{"formula": "rhombohedral AlYN₂", "sg": "R3̄m, No. 166", "case": "fixed YScN₂ cell", "xc": "SCAN", "average electron effective mass [m₀]": 0.38}
{"formula": "orthorhombic CoMgO₂", "sg": "Pmn2₁, No. 31", "xc": "DFT-r2SCAN", "remark": "not the ground state", "net magnetization [Bohr magnetons per atom]": 0.75}
{"formula": "orthorhombic GeSe₂", "sg": "Ibam, No. 72", "xc": "PBE+D3", "remark": "doubtful", "hole effective mass (harmonic mean over directions) [m₀]": 1.406}
{"formula": "orthorhombic Cd₄SSe₃", "sg": "Pmmm, No. 47", "xc": "DFT-PBEsol", "volume per atom [Å³/atom]": 21.6}
{"formula": "Sr2Mn3Ge5", "sg": "Ibam", "xc": "DFT-PBE", "largest single-site spin moment (m_max) [μ_B]": 3.230}
{"formula": "B2 TiRu", "sg": "Pm3̄m, No. 221", "xc": "DFT (LDA)", "volume per atom [Å³/atom]": 13.8, "lab value": "volume = 14.42 Å³/atom (diffraction)"}
{"formula": "orthorhombic TiSiCSn", "sg": "Pmm2, No. 25", "xc": "DFT-PBEsol", "volume per atom [Å³/atom]": 17.0}
{"formula": "monoclinic TiSiO₄", "sg": "P2, No. 3", "xc": "rigid-ion Morse (force field)", "G_H [GPa]": 23.59, "modulus of elasticity (Hill average) [GPa]": 49.66, "ν_VRH": 0.053, "longitudinal sound velocity v_l (polycrystalline) [km/s]": 4.476, "polycrystalline transverse sound velocity [km/s]": 3.076, "elastic Debye temperature θ_D [K]": 399.6}
{"formula": "cubic Ga₆Ti₂C", "sg": "Fm3̄m, No. 225", "xc": "DFT-PBEsol", "volume per atom [Å³/atom]": 14.9}
{"formula": "rock-salt CaSe", "sg": "Fm-3m", "xc": "MS2", "volume per atom [Å³/atom]": 26.0}
{"formula": "hexagonal LiAgSO₄", "sg": "P6₃, No. 173", "case": "fixed KLiSO₄ cell", "xc": "DFT-PBE", "min. optical phonon freq. at Γ (imag. as negative) [cm⁻¹]": -56.98, "ε_∞ (isotropic average)": 2.661, "long-wavelength index of refraction (isotropic average)": 1.631, "refractive index difference n_e − n_o": 0.014}
{"formula": "L12 Al₃Lu", "sg": "Pm3̄m, No. 221", "case": "under biaxial strain of +2% in the (001) plane", "xc": "PET-OMAD-S (machine-learned potential)", "volume per atom [Å³/atom]": 18.5}